First-principles data

When Zn6SSe2Te3 [Amm2] is calculated with DFT (r2SCAN), the harmonic average of the effective mass of holes over crystal directions is 0.262 m0 and the relative energy vs. Pmm2 ordering is 0.547 meV/atom. We ran DFT (PBEsol) on AgPtAu6 [I4/mmm] (on the lattice of MgPtAu6) and found that its N(E) within ~0.2 eV of EF is 0.345 states/eV per atom, its GH is 28.21 GPa, its Young's modulus E in the Hill approximation is 80.45 GPa, its C11 is 204.9 GPa, its C12 is 179.2 GPa and its C13 is 165.4 GPa. We ran N12 on Cr2TaMoC4 [Pmm2] (under uniaxial strain of +1.5% in the [010] direction, other dimensions fixed) and found that its N(E) within ~0.2 eV of EF is 0.507 states/eV per atom. We ran DFT (r2SCAN) on Hf7Mn2 [C2/m] and found that its N(E) within ~0.2 eV of EF is 0.685 states/eV per atom. When Ga2AlAs3 [I-4m2] is calculated with DFT (PBEsol), the volume per atom is 22.8 Å3/atom. When cubic perovskite SrSiO3 (-1.5% (001) biaxial strain) is calculated with rSCAN, the volume per atom is 9.7 Å3/atom. Experimentally, unstrained SrSiO3 (C2/c) has a volume of 14.92 Å³/atom (293 K, diffraction). We ran DFT (r2SCAN) on MgPt2 [Pnma] and found that its theoretical density is 14.93 g/cm^3, its average nearest-neighbour interatomic distance is 2.716 Å, its length of lattice vector a is 5.553 Å, its b lattice parameter is 3.977 Å, its unit cell dimension c is 8.350 Å and its average distance from the Pt site to its 12 nearest neighbors is 2.789 Å. When Cd3Hg2S3Te2 [I-4m2] is calculated with hybrid DFT (HSE06), the calculated direct band gap is 0.721 eV. When ScAgSe2 [R-3m] is calculated with DFT (PBEsol), the volume per atom is 21.1 Å3/atom. When BaPbTaNbO6 [F-43m] is calculated with DFT (r2SCAN), the E_f is -2.67 eV/atom. When Pb2ZnSnTe4 [R3m] is calculated with PET-OMAD-S (machine-learned potential), the E_f is -0.29 eV/atom. When V5RhZn2 [P-4m2] is calculated with MACE-MPA-0 (machine-learned potential), the volume per atom is 13.5 Å3/atom. When Be2ZnSSe2 [Cmc21] is calculated with hybrid DFT (HSE06), the calculated band gap Eg is 4.18 eV. We ran HSE06+D3(BJ) on SnO [Pmn21] (remark: doubtful: the differences between the cells may be largely numerical noise or rounding) and found that its electron effective mass m* is 0.34 m0. When WS3 [Pbcn] (under 1 GPa) is calculated with rev-vdW-DF2, the electron effective mass m* is 0.36 m0. When TaP [I41md] (under uniaxial strain of -2% in the [001] direction) is calculated with r²SCAN+rVV10, the E_strained − E_unstrained is 4.818 meV/atom and the uniaxial normal stress (compression negative) is -5.126 GPa. When ordered Cd0.25Hg0.75Te [Pmn21] (-2.25% (001) biaxial strain) is calculated with PET-OMAD-S (machine-learned potential), the E_strained − E_unstrained is 8.034 meV/atom and the average of the two in-plane principal stresses (tension taken as positive) is -1.739 GPa. We ran HLE17 on Sr3Cr2C8 [R-3m] (remark: doubtful: the average over energy may be far from the value at the Fermi level itself, and can even change the other way) and found that its N(E) within ~0.4 eV of EF is 0.576 states/eV per atom. When PtBiSe [Pmn21] is calculated with WC, the N(E) within ~0.2 eV of EF is 0.531 states/eV per atom. When TiTa2VS8 [P2/m] is calculated with HSE06+D3(BJ), the N(E) within ~0.4 eV of EF is 0.196 states/eV per atom, the spin polarization ratio near the Fermi energy is -2.26 % and the largest local magnetic moment (spin contribution) is 1.731 μ_B. We ran DFT-LDA on FeNiAu2 [P4mm] and found that its N(E) within ~0.2 eV of EF is 0.813 states/eV per atom, its mean Fermi velocity ⟨vF⟩ is 3.122 10⁵ m/s, its spin polarization ratio near the Fermi energy is -63.07 %, its largest local magnetic moment (spin contribution) is 2.635 μ_B, its E_MAE (easy axis > 0) is -0.154 meV/atom and its magnetocrystalline anisotropy energy density (positive for an easy axis) is -1.784 MJ/m³. When Ta2Co [I4/mcm] is calculated with EAM (force field), the C44 is 53.42 GPa, the ν (Hill average) is 0.362, the polycrystalline longitudinal sound velocity is 3.916 km/s, the polycrystalline shear wave velocity is 1.823 km/s and the Debye temperature from elastic constants is 243.9 K. When Fe3CoPdCu [P3m1] is calculated with hybrid DFT (HSE06), the calculated band gap Eg is 0.00 eV. When Sn3Ge2Si7 [P3m1] (+2% (11-20) biaxial strain) is calculated with hybrid DFT (HSE06), the calculated direct band gap is 0.503 eV.